compound; symmetry; case; measured; theory; remark; calculated smallest valence-to-conduction band gap at the same k-point [eV]
trigonal BeCdNCl; P3m1; at 5 GPa; -; GW (G0W0 from PBEsol); -; 1.284
trigonal WMoS2Se2; P-3m1; +0.5% uniaxial strain along [1-100]; WMoS2Se2 (alloy, P63/mmc): optical gap = 1.74 eV (nanostructure, UV-Vis absorbance); GFN1-xTB (tight binding); doubtful: it relaxed to a cell whose proportions differ from the given one's by over 8%; 1.217
cubic cadmium(II) chloride (CdCl2); Fm-3m; -; CdCl2 (R-3m): band gap = 6.4 eV (single crystal, near-normal-incidence reflectance); PBE0@PBE; -; 4.487
rhombohedral Li2ZrSeO6; R3; -; -; HSE06@PBE; -; 4.415